DFT results

Task: estimate the PET-MAD-S 1.6 (machine-learned potential) result for In2CTe in R3m (+1% biaxial strain in the (0001) plane).
Answer: mean atomic volume 25 Å3/atom

Task: estimate the SevenNet-0+D3(BJ) (machine-learned potential) result for PbHfSi2O8 in Imm2.
Answer: mean atomic volume 10 Å3/atom

Q: What does PET-OMat-S (machine-learned potential) give for In2 S1 Te1 in #166?
A: The bulk modulus B<sub>0</sub> is 47 GPa.

Experimentally, Pd (Fm-3m) has a volume of 14.71 Å³/atom (diffraction).
Task: estimate the AM05 result for fcc Pd.
Answer: mean atomic volume 14 Å3/atom

Task: estimate the PET-OMat-S (machine-learned potential) result for RhNiAl<sub>2</sub> intermetallic in #123 (-3.6% (001) biaxial strain).
Answer: mean atomic volume 13 Å3/atom

Task: estimate the PET-OMat-S (machine-learned potential) result for Rb4RuS4 in P-43m.
Answer: speed of sound (longitudinal, polycrystalline) 2.436 km/s, transverse acoustic velocity v<sub>T</sub> in polycrystalline form 1.392 km/s and Debye temperature (elastic) 141.8 K

Task: estimate the r2SCAN meta-GGA result for Fe6ZnO8 in Fm-3m.
Answer: magnetic moment 1.5 μB per atom

Q: What does DFT (PBE) give for Ge1 O3 Zr1 in #221?
A: The ΔH<sub>f</sub> is -2.1 eV per atom.

Task: estimate the rSCAN result for Ge7 Ni6 Pd2 Si1 in #6.
Answer: D(E) averaged from about 0.4 eV below to about 0.4 eV above E<sub>F</sub> 0.294 states/eV per atom

Task: estimate the DFT (PBE) result for YScInN3 in I4mm (-3% biaxial strain in the (100) plane, other dimensions held).
Answer: energy difference ΔE with respect to the unstrained lattice 32.67 meV atom⁻¹ and half-trace of the in-plane stress tensor (compression negative) -13.98 GPa

Q: What does SevenNet-0 (machine-learned potential) give for KSn<sub>2</sub> intermetallic in #227?
A: The bulk modulus B<sub>0</sub> is 31 GPa.

Q: What does MACE-MPA-0 (machine-learned potential) give for C1 Hf1 N4 Zr4 in #166?
A: The G<sub>Hill</sub> is 148.2 GPa, the Hill-averaged Young's modulus is 374.1 GPa, the second-order elastic constant C<sub>11</sub> is 453.0 GPa, the second-order elastic constant C<sub>12</sub> is 159.5 GPa, the second-order elastic constant C<sub>13</sub> is 175.3 GPa and the second-order elastic constant C<sub>33</sub> is 431.9 GPa.

Q: What does DFT-LDA give for C3 Mo1 N3 Ta5 in #156 (+1% strain applied along the [11-20] axis)?
A: The mean atomic volume is 10 Å3/atom.

Q: What does PBE+rVV10L+U give for Br2 Cl3 Na5 in #71 (with the lattice vectors of Ag<sub>5</sub>Cl<sub>3</sub>Br<sub>2</sub>)?
A: The computed minimum direct energy gap is 4.633 eV.

Task: estimate the SevenNet-l3i5 (machine-learned potential) result for O6 Si2 Sn1 in #5 (-1.2% (100) biaxial strain).
Answer: energy difference ΔE with respect to the unstrained lattice 0.782 meV atom⁻¹ and half-trace of the in-plane stress tensor (compression negative) -0.713 GPa

Q: What does GW (G₀W₀@PBE) give for B1 In1 P2 in #115?
A: The computed energy band gap is 0.6 eV.

Task: estimate the SevenNet-0 (machine-learned potential) result for the lead strontium zirconium oxide PbSrZr<sub>2</sub>O<sub>6</sub> in #99.
Answer: ΔH<sub>f</sub> -2.8 eV per atom

Q: What does WC give for LiAu<sub>3</sub> intermetallic in #139 (+2.25% biaxial strain parallel to (001), zero out-of-plane strain)?
A: The D(E) averaged from about 0.2 eV below to about 0.2 eV above E<sub>F</sub> is 0.253 states/eV per atom, the avg. Fermi velocity v<sub>F</sub> is 10.59 10⁵ m/s, the energy difference ΔE with respect to the unstrained lattice is 13.78 meV atom⁻¹ and the half-trace of the in-plane stress tensor (compression negative) is 5.615 GPa.

In experiments on ZnGa2Se4 (defective stannite, I-42m), the band gap is 2.32 eV (single crystal, 298 K, optical absorption).
Task: estimate the HSE06@PBE result for the zinc gallium selenide ZnGa<sub>2</sub>Se<sub>4</sub> in #40.
Answer: computed minimum direct energy gap 1.742 eV

Q: What does DFT (PBE) give for the gallium lutetium aluminum oxide Ga<sub>2</sub>LuAlO<sub>6</sub> in #146 (-2% strain applied along the [0001] axis)?
A: The orientationally averaged effective hole mass (harmonic average) is 2.107 mₑ, the energy difference ΔE with respect to the unstrained lattice is 3.044 meV atom⁻¹ and the σ<sub>uniaxial</sub> (tensile > 0) is -4.334 GPa.

Q: What does DFT (PBE) give for Au1 Sb1 Te2 in #160 (remark: doubtful: it includes the strain energy of another functional's geometry)?
A: The ΔH<sub>f</sub> is 0.0 eV per atom.

Q: What does rSCAN give for As1 Ga1 In2 P2 in #156 (remark: doubtful: it includes the strain energy of another functional's geometry)?
A: The ΔH<sub>f</sub> is -0.4 eV per atom.

Task: estimate the DFT (PBE) result for the hafnium zirconium titanium oxide HfZr<sub>2</sub>TiO<sub>8</sub> in #6 (under uniaxial strain of +3.6% in the [100] direction, other dimensions fixed).
Answer: electron band mass 1.30 mₑ

Task: estimate the DFT (PBEsol) result for the magnesium cadmium zinc sulfide MgCdZn<sub>2</sub>S<sub>4</sub> in #38.
Answer: orientationally averaged effective hole mass (harmonic average) 0.409 mₑ, G<sub>Hill</sub> 24.03 GPa, Hill-averaged Young's modulus 64.54 GPa, polycrystalline Poisson's ratio ν (Hill average) 0.343 and speed of sound (longitudinal, polycrystalline) 5.109 km/s